Task: estimate the PET-OMAD-S (machine-learned potential) result for Ti2GeSi3 [P4/nmm].
Answer: volume 14.4 Å³ per atom

Task: estimate the HSE06 hybrid DFT result for SnCoAg2S4 [I-42m, tetragonal] (remark: not the ground state).
Answer: volume 23.0 Å³ per atom

Q: What does HISS give for SnCa2SiAs4 [I-4, tetragonal]?
A: The volume is 26.8 Å³ per atom.

Task: estimate the HSE06 hybrid DFT result for Zr2NaPTe2 [R-3m, rhombohedral].
Answer: volume 24.0 Å³ per atom

Task: estimate the r2SCAN meta-GGA result for Al3Zr2 [Fdd2, orthorhombic].
Answer: volume 18.6 Å³ per atom

Task: estimate the r2SCAN+SOC result for AlAg2Sr2 [Immm, orthorhombic].
Answer: volume 27.1 Å³ per atom

Q: What does PET-OMat-S (machine-learned potential) give for Ni6TaSi4 [P-6m2, hexagonal]?
A: The volume is 12.0 Å³ per atom.

Q: What does DFT (PBEsol) give for TiAg2BeS4 [I-42m, tetragonal]?
A: The volume is 19.5 Å³ per atom.

Q: What does r2SCAN meta-GGA give for Ga2GeTe4 [C2/m, monoclinic] (remark: doubtful: this method may have relaxed the cell to another structure than the given one)?
A: The volume is 31.3 Å³ per atom.

Q: What does PET-OMat-S+D3(BJ) (machine-learned potential) give for Na2RbLiSe2 [P4mm, tetragonal]?
A: The volume is 26.8 Å³ per atom.

Q: What does HSE06 hybrid DFT give for VGaO4 [P2/c, monoclinic]?
A: The volume is 9.6 Å³ per atom.

Q: What does DFT (PBEsol) give for Cr2AgScO8 [I-4m2, tetragonal] (under 5 GPa)?
A: The volume is 11.7 Å³ per atom.

Q: What does r2SCAN meta-GGA give for ordered Mg0.2Cd0.8Te [R3m, rhombohedral] (+0.75% [1-100] uniaxial strain)?
A: The volume is 35.0 Å³ per atom.

Task: estimate the PET-OMAD-S (machine-learned potential) result for Ca4As2HBr [R-3m, rhombohedral].
Answer: volume 24.7 Å³ per atom

Q: What does r2SCAN meta-GGA give for AuSn2I7 [P-1, triclinic]?
A: The volume is 40.3 Å³ per atom.

Task: estimate the HSE06 hybrid DFT result for ZrLuBa2O6 [C2/m, monoclinic].
Answer: volume 15.5 Å³ per atom

Task: estimate the HSE06 hybrid DFT result for RhLuF6 [R-3, rhombohedral] (remark: doubtful: it relaxed to a cell whose proportions differ from the given one's by over 8%).
Answer: volume 16.0 Å³ per atom

Task: estimate the PET-OMat-S (machine-learned potential) result for In2PAs [R-3m].
Answer: volume 28.4 Å³ per atom

Task: estimate the r2SCAN+rVV10 result for BeO [P42/mnm] (+1% biaxial strain in the (110) plane).
Answer: volume 7.2 Å³ per atom
In experiments on unstrained BeO (P42/mnm), the volume is 6.97 Å³/atom (diffraction).

Q: What does DFT-LDA give for CoB [Cmcm]?
A: The volume is 7.4 Å³ per atom.
In the lab, CoB (Pnma) shows a volume of 7.86 Å³/atom (diffraction).

Task: estimate the r2SCAN meta-GGA result for Mg2ZrN2 [P-3m1] (-2% uniaxial strain along [0001]).
Answer: volume 13.5 Å³ per atom

Q: What does DFT (PBEsol) give for PtPd3Ti4Ge4 [P-43m, cubic]?
A: The volume is 17.1 Å³ per atom.

Task: estimate the DFT (PBEsol) result for MoVNb2 [Fm-3m, cubic].
Answer: volume 15.8 Å³ per atom

Q: What does DFT (PBEsol) give for Cu4V [C2/m, monoclinic] (remark: not the ground state)?
A: The volume is 11.8 Å³ per atom.